Calculations on Ga6InAlSb8 [F-43m] (+3% (110) biaxial strain) with PET-OMat-S (machine-learned potential) yield a cell volume per atom of 32.3 Å^3/atom.
With PET-OMAD-S (machine-learned potential), we obtain for Ba [Fm-3m] a cell volume per atom of 58.6 Å^3/atom. In the lab, Ba (Im-3m) shows a volume of 63.44 Å³/atom (300 K, diffraction).